First-principles data

crystal  space group  case  method  remark  result  measured
La2MoO6  P2_1/c, no. 14  vanadium dopant on a Mo site, 1 in every 4 substituted  PBEsol0  -  calculated largest spacing between adjacent energy levels near the Fermi level 2.519 eV; calculated E_gap (HOMO-LUMO) 1.696 eV; M_tot per cell 1 μB; largest atomic spin magnetic moment 0.305 μB  undoped La2MoO6 (I-42m): band gap = 3.65 eV (powder, absorption edge from reflection spectrum)
SrLa2  P-3m1  (10-11) surface, 9.3 Å film  vdW-DF-C09  -  workfunction 1.75 eV  -
chromium dinitride (CrN2)  P6_3/mmc, no. 194  neutral O interstitial defect (O_i), supercell of 54 atoms, under nitrogen-rich conditions  vdW-DF-cx  doubtful: it includes the strain energy of another functional's geometry  E_f 5.23 eV  -
FeRuGa  Pm, no. 6  -  DFT-HSE06  -  net spin moment 1.38 Bohr magnetons per atom  -
plutonium dioxide (PuO2)  Fm-3m, no. 225  neutral vacancy on the O sublattice (V_O), supercell of 24 atoms, under plutonium-rich conditions  TM  doubtful: it includes the strain energy of another functional's geometry  E_f -0.91 eV  -
Ca2Ag3Ga4Al  P-4m2  neutral Ag vacancy (8-fold site), 30-atom cell  DFT (LDA)  -  near-Fermi-level density of states (DOS, window half-width ≈ 0.4 eV) 0.452 states/eV per atom  -
Sr3Al3Ge2SbO14  P321  Sc substituting for Sr, 1 in 6  DFT-PBEsol  -  ΔE_sub 1.47 eV  -
CoPt4Ni4  I4/mmm, no. 139  -  MACE-MPA-0 (machine-learned potential)  -  formation energy from the elements -0.04 eV/atom  -
Mg7Sc  Fm-3m  neutral Mg interstitial, 64-atom cell, Sc-rich  r2SCAN-L  doubtful: it includes the strain energy of another functional's geometry  E_f 1.42 eV  -
Ti5CrRh4  P4/mmm, no. 123  -  MACE-MPA-0 (machine-learned potential)  -  cell volume per atom 14.7 Å³ per atom  -
MnCo2Sn  Fm-3m  -  rMS-RPBEl  -  near-Fermi-level density of states (DOS, window half-width ≈ 0.4 eV) 0.435 states/eV per atom; degree of spin polarisation around EF 47.23 %; largest atomic spin magnetic moment 3.290 μB  ordered moment = 3.6 μB (L2_1, for Mn)
ScCuSnS3  Cmc21  -  DFT-HSE06  -  calculated largest spacing between adjacent energy levels near the Fermi level 1.968 eV; calculated E_gap (HOMO-LUMO) 1.968 eV  -